DFT results

VMoO5 (P4/n) | MS2 | μ_spin(V) 0.63 μ_B; vs experiment: ordered moment = 0.41 μB (for V, 2 K, neutron powder diffraction)
vanadium chloride (VCl3) (#148) | r²SCAN-L | μ_spin(V) 1.70 μ_B